How well do first-principles methods describe spinel Lu2FeS4?

### Lattice constant a
| source | value | notes |
|---|---|---|
| PBEsol | 10.63 Å | calculated |
| experiment | 10.807 Å | diffraction |

### Volume
| source | value | notes |
|---|---|---|
| r2SCAN | 22.48 Å³/atom | calculated |
| experiment | 22.54 Å³/atom | diffraction |